DFT results

* Si₃CGe₂ (#156), (112̄0)-oriented surface, 3.6 Å film: PBE EA 4.3 eV
* Y2CdSe4 (I41/amd): PBEsol lattice parameter along the a axis 8.221 Å, cell parameter along the c axis 11.61 Å
* ordered In₀.₅Ga₀.₅AuS₃ (#1): PET-MAD-S 1.6 (machine-learned potential) volume per atom 23 Å^3/atom
* In₂Al₄Te₃Se₃, 2D slab: PBE+D3(BJ) (remark: doubtful) EA 3.5 eV
* NbZr₂Hf₂N₅ (#160): PBEsol average DOS within approximately ±0.4 eV of the Fermi level 0.334 states/eV per atom
* ordered LiFeP₀.₅Sb₀.₅ (#99): PBEsol lattice parameter along the a axis 3.808 Å, cell parameter along the c axis 6.204 Å, mass per unit volume 5.136 g/cm^3, nearest-neighbor distance averaged over all atoms 2.420 Å, mean interatomic distance between antimony and its 4 nearest neighbouring atoms 2.487 Å
* β-Ge3N4 (P63/m), (0001) surface, 7.7 Å film: PBEsol nearest-neighbor distance averaged over all atoms 1.796 Å, film thickness (nucleus to nucleus) 6.845 Å, min. internuclear distance 1.725 Å
* zinc-blende InSb: PBEsol ΔH_f -0.1 eV per atom; vs experimental value: formation enthalpy = -30.5 kJ/mol
* Sc2ZnS4 (Fd-3m), neutral Sc interstitial, 28-atom cell: PBE (remark: doubtful) net μ_spin per cell 0.226 μ_B, maximum local spin moment 0.038 μ_B
* monoclinic InSe (C2/m), sheet, 3 layers: LDA (VWN) calculated smallest valence-to-conduction band gap at the same k-point 1.364 eV; vs experimental value: bulk InSe (hexagonal layered): smallest direct gap = 1.4 eV
* ordered Hf₀.₅Zr₀.₅WO₅ (#1): CHGNet 0.3.0+D3(BJ) (machine-learned potential) bulk modulus B 93 GPa
* PtPI (#156): PET-OMAD-S (machine-learned potential) (remark: doubtful: it includes the strain energy of another functional's geometry) ΔH_f -0.2 eV per atom